With SevenNet-l3i5 (machine-learned potential), we obtain for Zr₄O₂SbS (space group P6̄m2, hexagonal) (remark: doubtful: it relaxed to a cell whose proportions differ from the given one's by over 8%) a bulk modulus B_0 of 166 GPa.

With DFT-r2SCAN, we obtain for Ru₄Ir₅ (space group I4/mmm, tetragonal) a bulk modulus B_0 of 361 GPa.

With DFT-r2SCAN, we obtain for Ca₃Hg₂As₄ (space group C2/m, monoclinic) a bulk modulus B_0 of 51 GPa.

Calculations on L21 HfNi₂Sn with DFT-r2SCAN yield a bulk modulus B_0 of 169 GPa.

Calculations on AuFeClBr3 (space group P1) with MACE-MPA-0 (machine-learned potential) (remark: doubtful: it relaxed to a cell whose proportions differ from the given one's by over 8%) yield a bulk modulus B_0 of 2 GPa.

Calculations on SrPbTe₂ (space group P4/mmm, tetragonal) (using the CaPbTe₂ cell parameters) with DFT-PBEsol yield a bulk modulus B_0 of 53 GPa.

Calculations on ordered Cs₀.₇₅Rb₀.₂₅Cl (space group Im3̄m, cubic) with PET-MAD-S 1.6 (machine-learned potential) yield a bulk modulus B_0 of 17 GPa.

With PET-OMat-S (machine-learned potential), we obtain for PtMnPb₂O₆ (space group R3̄, rhombohedral) a bulk modulus B_0 of 86 GPa.

Calculations on YRh₂Al₂ (space group I4/mmm, tetragonal) (using the YCo₂Al₂ cell parameters) with DFT-HSE06 yield a bulk modulus B_0 of 211 GPa.

Calculations on AgCu₂GaTe₄ (space group I4̄2m, tetragonal) with SevenNet-0 (machine-learned potential) yield a bulk modulus B_0 of 46 GPa.

With PET-OMat-S (machine-learned potential), we obtain for TiWAl₁₀ (space group P312, trigonal) a bulk modulus B_0 of 106 GPa.

Calculations on ZrAgAl (space group P6̄2m, hexagonal) with DFT-PBEsol yield a bulk modulus B_0 of 124 GPa.

With DFT-PBEsol, we obtain for Sr₂NiAu (space group P6₃/mmc, hexagonal) a bulk modulus B_0 of 28 GPa.

Calculations on ordered In₀.₂₅Al₀.₇₅P₀.₅Sb₀.₅ (space group Cmm2, orthorhombic) with DFT-r2SCAN yield a bulk modulus B_0 of 66 GPa.

With PET-OMat-S (machine-learned potential), we obtain for ScVMo₄ (space group C2/m, monoclinic) a bulk modulus B_0 of 176 GPa.

With PET-OMAD-S (machine-learned potential), we obtain for Ca₃MoO₆ (space group C2/m, monoclinic) a bulk modulus B_0 of 122 GPa.

With SevenNet-l3i5 (machine-learned potential), we obtain for Ni₅Si (space group C2/m, monoclinic) a bulk modulus B_0 of 214 GPa.

With PET-MAD-S 1.6 (machine-learned potential), we obtain for ordered HfAuAl₁.₅Ga₀.₅ (space group Fmmm, orthorhombic) a bulk modulus B_0 of 114 GPa.

With SevenNet-l3i5 (machine-learned potential), we obtain for yttrium arsenate (space group P2₁/c, monoclinic) a bulk modulus B_0 of 160 GPa. In experiments on YAsO4 (zircon, I41/amd), the bulk modulus is 142 GPa (powder, 300 K, high-pressure XRD).

With MACE-MPA-0 (machine-learned potential), we obtain for CaCu2Al (space group R-3m) a bulk modulus B_0 of 49 GPa.

With PET-OMat-S (machine-learned potential), we obtain for Ni₃Cu₃Sn₂ (space group Pmmm, orthorhombic) a bulk modulus B_0 of 136 GPa.

Calculations on V₅RuFe₄ (space group P4/mmm, tetragonal) with SevenNet-l3i5 (machine-learned potential) yield a bulk modulus B_0 of 209 GPa.

With DFT-PBEsol, we obtain for Cu₂HgGeSeS₂Te (space group Cm, monoclinic) a bulk modulus B_0 of 67 GPa.

With PET-MAD-S 1.6 (machine-learned potential), we obtain for ZrTaGeSn (space group P3m1, trigonal) a bulk modulus B_0 of 121 GPa.

With SevenNet-l3i5 (machine-learned potential), we obtain for Mg₂Co₂Si (space group P4/mbm, tetragonal) a bulk modulus B_0 of 104 GPa.

With MACE-MPA-0 (machine-learned potential), we obtain for SnSb2O6 (space group P-31m) a bulk modulus B_0 of 94 GPa.

With DFT-PBEsol, we obtain for Mg₂ZnAl (space group Amm2, orthorhombic) a bulk modulus B_0 of 54 GPa.

Calculations on CsKPH5 (space group Cm) with PET-MAD-S 1.6 (machine-learned potential) yield a bulk modulus B_0 of 8 GPa.

Calculations on Y₂AuAg₃ (space group P4mm, tetragonal) with DFT-PBEsol yield a bulk modulus B_0 of 94 GPa.

Calculations on L12 TiIr₃ (space group Pm3̄m, cubic) (2 GPa) with DFT-r2SCAN yield a bulk modulus B_0 of 329 GPa.

Calculations on In₄SnSb₂Se (space group I4̄2m, tetragonal) with DFT-r2SCAN yield a bulk modulus B_0 of 42 GPa.

With DFT-r2SCAN, we obtain for VNi₂Ga (space group P4/mmm, tetragonal) a bulk modulus B_0 of 198 GPa.